First-principles data

At the rev-vdW-DF2 level, InAl$_3$P$_3$Sb [Pmm2] (+1% uniaxial strain along [001]) shows a V/N of 24.3 A^3/atom.
At the DFT (r2SCAN) level, hafnia [Pca2$_1$] (+2.25% shear strain between [010] and [001]) shows a strain energy per atom of 1.711 meV atom⁻¹ and a shear stress τ of 2.187 GPa.
At the HSE06+D3 level, In$_4$Ga$_2$Se$_5$S [P3m1] (at 2 GPa) shows a calculated minimum direct band gap of 1.279 eV and a hole conductivity effective mass (directional harmonic mean) of 0.259 m_0.
According to PET-MAD-S 1.6 (machine-learned potential), Zr3NbC2N2 [R-3m] (remark: without LO-TO splitting) has a highest-frequency Γ mode without LO–TO splitting of 602 cm-1.
According to rigid-ion Morse (force field), Mg6SnO8 [Fm-3m] (-0.75% biaxial strain in the (001) plane) has a strain energy per atom of 0.867 meV atom⁻¹ and an average in-plane stress (σ$_{xx}$ + σ$_{yy}$)/2 (tensile > 0) of -1.774 GPa.
According to PET-OMat-S (machine-learned potential), ZrAlGe [Cmcm] has a minimum optical phonon frequency ω$_{min}$ at the Γ point (imaginary modes negative) of 99.14 cm-1.
According to hybrid DFT (HSE06), Bi2O2Se [I4/mmm] (-1.6% uniaxial strain along [100]) has a cell length c of 12.29 Å, a density ρ of 9.610 g/cm3, an avg. NN distance r$_{NN}$ of 2.491 Å, a shortest Se–X distance (X in the first shell) of 3.273 Å, a d$_{max}$ from Se to its first coordination shell of 3.901 Å and a mean lateral strain ε$_{lat}$ of 0.489 %. In experiments on unstrained Bi2O2Se (tetragonal layered, I4/mmm), a = 3.88, c = 12.16 Å.
According to GLLB-SC, IrBiSe [P213] (-1.6% uniaxial strain along [111]) has a hole conductivity effective mass (directional harmonic mean) of 0.298 m_0.
At the PET-OMat-S (machine-learned potential) level, beta-MoGe2 [I4/mmm] (+3% uniaxial strain along [100]) shows a strain energy per atom of 9.914 meV atom⁻¹ and an axial stress under uniaxial loading (tensile positive) of 6.712 GPa.
According to DFT-PBEsol, V$_5$Ge [Cmmm] has a V/N of 13.1 A^3/atom.
At the MACE-MPA-0 (machine-learned potential) level, Ba2CaRuS6 [I4/m] (remark: without LO-TO splitting) shows a highest-frequency Γ mode without LO–TO splitting of 304 cm-1.
At the DFT-PBEsol level, Ru2Cu7Al3 [I-4m2] (+1% biaxial strain in the (001) plane) shows a V/N of 12.4 A^3/atom.
According to DFT (r2SCAN), Pt$_5$Ag$_3$ [Amm2] has a lattice parameter a of 2.775 Å, a unit cell dimension b of 16.14 Å, a cell length c of 5.670 Å, a density ρ of 16.99 g/cm3, an avg. NN distance r$_{NN}$ of 2.750 Å and a shortest Ag–X distance (X in the first shell) of 2.728 Å.
According to DFT (r2SCAN), CrCo$_5$ [P4/mmm] (remark: doubtful: it includes the strain energy of another functional's geometry) has an energy relative to the Cmmm phase of -65.81 meV atom⁻¹.
According to WC, MoCuAl$_2$ [P4/mmm] has a calculated band gap E$_g$ of 0.00 eV.
At the LAK level, Zr$_3$CN$_2$ [P$\bar{3}$m1] shows a density of electronic states g(E) within roughly 0.4 eV on either side of the Fermi level of 0.268 states/eV per atom.
At the DFT (r2SCAN) level, Cu2Cd3Sn [Cmmm] shows a density ρ of 8.639 g/cm3, an avg. NN distance r$_{NN}$ of 2.829 Å, a lattice parameter a of 4.199 Å, a unit cell dimension b of 12.79 Å, a cell length c of 4.174 Å and an average distance from the Cd site to its 12 nearest neighbors of 2.980 Å.
According to rev-vdW-DF2, a 2D sheet of PdNb$_2$Se$_6$ has a workfunction of 5.32 eV.
At the DFT (r2SCAN) level, Sc$_2$Pt$_9$Ga [P4/mmm] shows a density of electronic states g(E) within roughly 0.4 eV on either side of the Fermi level of 0.582 states/eV per atom, an isotropic shear modulus μ (Hill approximation) of 90.58 GPa, an E$_{Hill}$ of 239.7 GPa, a second-order elastic constant C$_{11}$ of 316.9 GPa, a second-order elastic constant C$_{12}$ of 180.2 GPa and a second-order elastic constant C$_{13}$ of 180.5 GPa.
At the hybrid DFT (HSE06) level, Lu$_2$BiO$_2$ [I4/mmm] shows a density of electronic states g(E) within roughly 0.2 eV on either side of the Fermi level of 0.092 states/eV per atom.
At the r2SCAN+D3(BJ) level, ordered GaTe$_{0.25}$Se$_{0.75}$ [Cm] (+2.4% uniaxial strain along [010]) shows a V/N of 26.4 A^3/atom.
At the DFT (r2SCAN) level, CuZn$_2$AlTe$_4$ [C2] shows an E − E(I$\bar{4}$2m ordering) of 1.380 meV atom⁻¹.
According to r2SCAN+D3(BJ), InGa$_3$Te$_2$Se$_2$ [Cm] has a formation energy from the elements of -0.49 eV/atom.
According to DFT (r2SCAN), FeCo$_2$Al [P4/mmm] (on the lattice of FeCo2Sn) has a density of electronic states g(E) within roughly 0.2 eV on either side of the Fermi level of 0.699 states/eV per atom, a Fermi-surface average of v$_F$ of 2.694 10⁵ m/s, a spin polarization near E$_F$ of -51.91 % and a maximum atom-resolved spin moment of 3.043 Bohr magnetons. In experiments on CoFe0.5Al0.5 (Pm-3m), the ordered moment is 2.68 μB (film, 10 nm, for Fe, 300 K, XMCD sum rules).